Task: estimate the LDA (VWN) result for chalcopyrite-type ZnSiP2.
Answer: theoretical VBM–CBM gap 1.19 eV
In the lab, it shows a band gap of 2.1 eV (chalcopyrite, earlier experiments on single crystals).

Q: What does r²SCAN+D3(BJ) give for CTe2 in Pa-3 (at 1.5 GPa)?
A: The theoretical VBM–CBM gap is 1.08 eV.

Task: estimate the evGW0@r²SCAN result for YAgOS in R-3m (in the YAgOSe lattice).
Answer: theoretical VBM–CBM gap 1.88 eV

Task: estimate the r²SCAN0 result for 4H-Ge (under uniaxial strain of -0.8% in the [11-20] direction).
Answer: theoretical VBM–CBM gap 1.39 eV

Task: estimate the r²SCAN result for polar orthorhombic HfO2 in Pca21.
Answer: theoretical VBM–CBM gap 4.94 eV
In the lab, HfO2 (phase not stated) shows a band gap of 5.8 eV (approximate value).

Task: estimate the r²SCAN+SOC result for Ba2LaFeO6 in Fm-3m (remark: not the ground state).
Answer: theoretical VBM–CBM gap 1.01 eV

Q: What does LDA give for Na2RuO2Cl4 in I4/mmm?
A: The theoretical VBM–CBM gap is 1.41 eV.

Q: What does GGA-PBEsol give for In4N2PAs in Cm?
A: The theoretical VBM–CBM gap is 0.00 eV.

Task: estimate the PBEsol+D3(BJ) result for SrBiAsO6 in P312.
Answer: theoretical VBM–CBM gap 1.81 eV

Task: estimate the HSE06+D3(BJ) result for 2H-WS2 in P63/mmc (under 4.5 GPa).
Answer: theoretical VBM–CBM gap 1.27 eV
Experiment gives WS2 (P63/mmc) at ambient pressure a band gap of 1.35 eV (indirect, bulk).

Q: What does HSE give for LaPt3Al2 in P6/mmm?
A: The theoretical VBM–CBM gap is 0.00 eV.

Task: estimate the LAK result for TiAg in Pmma ((010)-plane biaxial strain: +1.2%).
Answer: theoretical VBM–CBM gap 0.00 eV